Crystal  Space group  System  Theory  Remark  Result  measured
C2Cl16Si6  P-1  P = 4.5 GPa  r2SCAN+D3(BJ)-ATM  -  calculated Eg (direct) 4.908 eV  -
carbon ditelluride (CTe2)  Pbcn  -  r2SCAN+D3(BJ)  doubtful  me* 0.70 m_e  -
Nb-Pt-In compound NbPtIn  P-62m  -  PBEsol+DMFT  -  calculated band gap 0.00 eV  -
Ru-Rh-Co compound Ru3RhCo6  P3m1  +1.5% uniaxial strain parallel to [1-100]  HSEsol  doubtful  magnetization M 1.48 μB/atom  -
LaFe2C2  I4/mmm  -  PET-OMat-S (machine-learned potential)  -  B0 143 GPa  -
In2SnF6  Fm-3m  -  HSE06@PBE  -  calculated band gap 4.10 eV  -
C2GeMn4Sc2Si  Amm2  -  v2-sregTM  -  electronic density of states near the Fermi level (within about 0.2 eV) 0.490 states/eV per atom; spin polarization ratio near the Fermi energy 0.79 %; largest local magnetic moment (spin contribution) 1.634 μ_B  -
NaCu2LaAs2 (sodium copper lanthanum arsenide)  P-3m1  in the unit cell of NaCu2LaP2  PBEsol  -  electronic density of states near the Fermi level (within about 0.2 eV) 0.156 states/eV per atom  -
LiAg2TaSe4 (lithium silver tantalum selenide)  I-4  under uniaxial strain of -4.5% in the [100] direction, other dimensions fixed  HSE06  -  calculated band gap 1.99 eV  -
W  Im-3m  -1% uniaxial strain along [110]  HSEsol  -  calculated band gap 0.00 eV  unstrained W (Im-3m): band gap = 0 eV (a metal, no gap)
TaP  Cmcm  -  HSE06  -  calculated band gap 0.00 eV  TaP (I41md): band gap = 0 eV (metallic, no gap)
Pd2B (palladium boride)  I4/mcm  -  HSE06  -  electronic density of states near the Fermi level (within about 0.4 eV) 0.296 states/eV per atom  -
TaNi6Sb (tantalum nickel antimonide)  P4/mmm  -  optB86b-vdW  doubtful: it includes the strain energy of another functional's geometry  formation energy -0.25 eV atom⁻¹  -
Mn-Pd-In compound MnPd6In  P4/mmm  -  SevenNet-0 (machine-learned potential)  -  formation energy -0.34 eV atom⁻¹  -
CsRbNa2Cd2O4  C2  +2.4% biaxial strain in the (001) plane  HSE06  -  calculated Eg (direct) 2.593 eV  -
Au-Cu compound AuCu  Pm-3m  -  rSCAN  -  volume per atom 14.6 Å³/atom  AuCu (P4/mmm): volume = 14.39 Å³/atom (diffraction)
MgIrRhAl  F-43m  +1% biaxial strain in the (001) plane  WC  -  electronic density of states near the Fermi level (within about 0.2 eV) 0.269 states/eV per atom; Fermi velocity averaged over the Fermi surface 9.222 10⁵ m/s  -
Cs2NaScCl6  P4/mmm  P4/mmm order with 67% unlike pairs  HSE06+BSE  -  lowest direct exciton binding energy 1.495 eV; optical gap (lowest bright exciton) 3.576 eV; n at 589 nm including e–h interaction 1.812  -
CdCsN3O6  R3  -  LDA  doubtful  directional harmonic mean hole mass ⟨1/mh*⟩⁻¹ 1.403 m_e  -
Ag2GeO4Pb  I222  P = 4 GPa  mTASK  -  calculated band gap 1.39 eV  -
CaCdMg2SeTe3  P1  -  HSE06  -  mass density 4.944 g/cm3; ⟨dNN⟩ 2.805 Å; lattice parameter along the a axis 7.298 Å; b-axis length 7.304 Å; cell parameter along the c axis 8.720 Å  -
V4TiC5 (vanadium titanium carbide)  R-3m  ε_biax = +2% in the (0001) plane  LDA  -  electronic density of states near the Fermi level (within about 0.2 eV) 0.435 states/eV per atom  -
BiFeNbO6Sr  R3  -  PBEsol+DMFT  -  calculated band gap 1.61 eV  -
Ag-Mg compound Ag5Mg3  C2/m  -  PBEsol  -  electronic density of states near the Fermi level (within about 0.2 eV) 0.285 states/eV per atom  -